formula	symmetry	method	net magnetization [μB per atom]	experiment
Ga3N3Sc2V4	C2/c, no. 15	r²SCAN	0.00	-
Sc4Ag3Ga2	C2/m	r²SCAN	0.00	-
Ag3Pd12Ti	P4/mmm, no. 123	r²SCAN	0.04	-
As4Cu2Hf2Pd2Ti	Pm, no. 6	r²SCAN	0.00	-
AgF11PdSn2	C2/m, no. 12	r²SCAN	0.00	-
Mg14NbZn	Amm2, no. 38	r²SCAN	0.00	-
Te2V	P-6m2, no. 187	r2SCAN+rVV10	0.00	-
Co5Ga2Ti	I4/mmm, no. 139	r²SCAN	0.87	-
PbCuAs2O7	P21/c	r²SCAN	0.00	-
CsCuF6Mg	Imma, no. 74	r²SCAN	0.00	-
CoNSe	C2/m, no. 12	r2SCAN+rVV10	0.00	-
ZrTiFe	Imma	r²SCAN	0.07	-
La5Mg	P4/mmm, no. 123	r²SCAN	0.00	-
CO5PuTl	P63/mmc, no. 194	r²SCAN	0.00	-
K4Pa3Te8Zr	R-3m, no. 166	r2SCAN+rVV10	0.00	-
Li4Na5O14Ti5	P1, no. 1	r2SCAN+U	0.04	-
CuIn3Ti12	P4/mmm, no. 123	r²SCAN	0.16	-
RuTi5	P63/mmc, no. 194	r²SCAN	0.26	-
BaFeLaO4	I4mm, no. 107	r2SCAN+U	0.00	-
B2Co5Sc2Ti	P4/mbm, no. 127	r²SCAN	0.02	-
O4PuYb	R-3m, no. 166	r2SCAN+U	0.33	-
CrF5Zn	C2/c, no. 15	r2SCAN+U	0.43	-
Zr5Fe4Cu	P4/mmm	r²SCAN	0.00	-
Fe4Ni4PdS8	F-43m, no. 216	r²SCAN	0.00	-
CaO11Si4V	Pna21, no. 33	r2SCAN+U	0.00	-
CrF6H8N2Na	Fm-3m, no. 225	r2SCAN+U	0.17	-
Be2F8NaZn	C2/m, no. 12	r²SCAN	0.08	-
I4KPu	Cmc21, no. 36	r2SCAN+U	0.00	-
PPa4SSe2	P2/m, no. 10	r²SCAN	0.26	-
AsCoKO4	R-3, no. 148	r2SCAN+U	0.00	saturation moment per atom 0.3143 μB (powder, in a saturating field, 2 K, SQUID magnetisation)
Br6Cs2Rh	Fm-3m, no. 225	r2SCAN+rVV10	0.11	-
AuCMnSc2	P4/mmm, no. 123	r²SCAN	0.00	-